Simulation summary

Q: What does G0W0@HSE06 give for BaMo3O10 (P21/c)?
A: The smallest direct quasiparticle gap from G0W0 on top of HSE06 is 4.62 eV and the G0W0 offset of the lowest direct gap above the band gap (HSE06 starting point) is 0.03 eV.

Task: estimate the G0W0@HSE06 result for Cd4TeSe3 (Pmm2).
Answer: smallest direct quasiparticle gap from G0W0 on top of HSE06 1.68 eV and G0W0 offset of the lowest direct gap above the band gap (HSE06 starting point) 0.00 eV

Task: estimate the G0W0@HSE06 result for V4NbTa3O20 (Pm).
Answer: smallest direct quasiparticle gap from G0W0 on top of HSE06 4.19 eV and G0W0 offset of the lowest direct gap above the band gap (HSE06 starting point) 0.04 eV

Task: estimate the G0W0@HSE06 result for SnMg2SiP4 (I-4).
Answer: smallest direct quasiparticle gap from G0W0 on top of HSE06 2.77 eV and G0W0 offset of the lowest direct gap above the band gap (HSE06 starting point) 0.00 eV

Q: What does G0W0@HSE06 give for BaSe3 (P-421m)?
A: The smallest direct quasiparticle gap from G0W0 on top of HSE06 is 2.57 eV and the G0W0 offset of the lowest direct gap above the band gap (HSE06 starting point) is 0.09 eV.
Experimentally, it has a smallest direct gap of 1.7 eV (powder, optical absorption edge).

Task: estimate the G0W0@HSE06 result for Al2Ca3N4 (C2/c).
Answer: smallest direct quasiparticle gap from G0W0 on top of HSE06 4.70 eV and G0W0 offset of the lowest direct gap above the band gap (HSE06 starting point) 0.00 eV

Task: estimate the G0W0@HSE06 result for Cd3Se2S (Cc).
Answer: smallest direct quasiparticle gap from G0W0 on top of HSE06 2.18 eV and G0W0 offset of the lowest direct gap above the band gap (HSE06 starting point) 0.00 eV

Task: estimate the G0W0@HSE06 result for Ca3C3Cl2 (Cmcm).
Answer: smallest direct quasiparticle gap from G0W0 on top of HSE06 2.98 eV and G0W0 offset of the lowest direct gap above the band gap (HSE06 starting point) 0.08 eV

Q: What does G0W0@HSE06 give for AuSiP (R3m)?
A: The smallest direct quasiparticle gap from G0W0 on top of HSE06 is 1.90 eV and the G0W0 offset of the lowest direct gap above the band gap (HSE06 starting point) is 0.34 eV.

Task: estimate the G0W0@HSE06 result for TiBaOF4 (Pbcm).
Answer: smallest direct quasiparticle gap from G0W0 on top of HSE06 6.64 eV and G0W0 offset of the lowest direct gap above the band gap (HSE06 starting point) 0.00 eV

Q: What does G0W0@HSE06 give for AlIn3P4 (P-43m)?
A: The smallest direct quasiparticle gap from G0W0 on top of HSE06 is 2.31 eV and the G0W0 offset of the lowest direct gap above the band gap (HSE06 starting point) is 0.00 eV.
Experiment gives AlIn3P4 (alloy, P63mc) a band gap of 2.05 eV (nanostructure, 300 K, cathodoluminescence).

Q: What does G0W0@HSE06 give for chalcopyrite BeGeP2?
A: The smallest direct quasiparticle gap from G0W0 on top of HSE06 is 2.24 eV and the G0W0 offset of the lowest direct gap above the band gap (HSE06 starting point) is 0.27 eV.

Task: estimate the G0W0@HSE06 result for ZrTl2Se3 (P21/m).
Answer: smallest direct quasiparticle gap from G0W0 on top of HSE06 1.42 eV and G0W0 offset of the lowest direct gap above the band gap (HSE06 starting point) 0.03 eV

Q: What does G0W0@HSE06 give for SnAl4O7 (Pmn21)?
A: The smallest direct quasiparticle gap from G0W0 on top of HSE06 is 6.87 eV and the G0W0 offset of the lowest direct gap above the band gap (HSE06 starting point) is 0.44 eV.

Q: What does G0W0@HSE06 give for Cd5OS4 (P21) (start: HSE06)?
A: The smallest direct quasiparticle gap from G0W0 on top of HSE06 is 2.41 eV and the G0W0 offset of the lowest direct gap above the band gap (HSE06 starting point) is 0.00 eV.

Task: estimate the G0W0@HSE06 result for Ga2HgSe3 (P21/m).
Answer: smallest direct quasiparticle gap from G0W0 on top of HSE06 2.74 eV and G0W0 offset of the lowest direct gap above the band gap (HSE06 starting point) 0.00 eV

Task: estimate the G0W0@HSE06 result for Cs2AgAlF6 (Fm-3m).
Answer: smallest direct quasiparticle gap from G0W0 on top of HSE06 8.08 eV and G0W0 offset of the lowest direct gap above the band gap (HSE06 starting point) 0.03 eV

Q: What does G0W0@HSE06 give for In2SrP2 (P63/mmc)?
A: The smallest direct quasiparticle gap from G0W0 on top of HSE06 is 1.21 eV and the G0W0 offset of the lowest direct gap above the band gap (HSE06 starting point) is 0.00 eV.

Q: What does G0W0@HSE06 give for Al4GaSb5 (Imm2)?
A: The smallest direct quasiparticle gap from G0W0 on top of HSE06 is 2.10 eV and the G0W0 offset of the lowest direct gap above the band gap (HSE06 starting point) is 0.23 eV.
In the lab, Al0.8Ga0.2Sb (alloy, F-43m) shows a band gap of 1.49 eV (300 K, cast ingot, p-type 8.6e17 to 2.8e18 cm-3, optical).

Task: estimate the G0W0@HSE06 result for 8H-SiC (P63mc).
Answer: smallest direct quasiparticle gap from G0W0 on top of HSE06 4.43 eV and G0W0 offset of the lowest direct gap above the band gap (HSE06 starting point) 1.21 eV
In experiments on SiC (3C, F-43m), the smallest direct gap is 6.0 eV (298 K).

Q: What does G0W0@HSE06 give for Sn2K2Se5 (C2/c)?
A: The smallest direct quasiparticle gap from G0W0 on top of HSE06 is 2.29 eV and the G0W0 offset of the lowest direct gap above the band gap (HSE06 starting point) is 0.12 eV.

Q: What does G0W0@HSE06 give for orthorhombic Sr2Si (start: HSE06)?
A: The smallest direct quasiparticle gap from G0W0 on top of HSE06 is 1.01 eV and the G0W0 offset of the lowest direct gap above the band gap (HSE06 starting point) is 0.00 eV.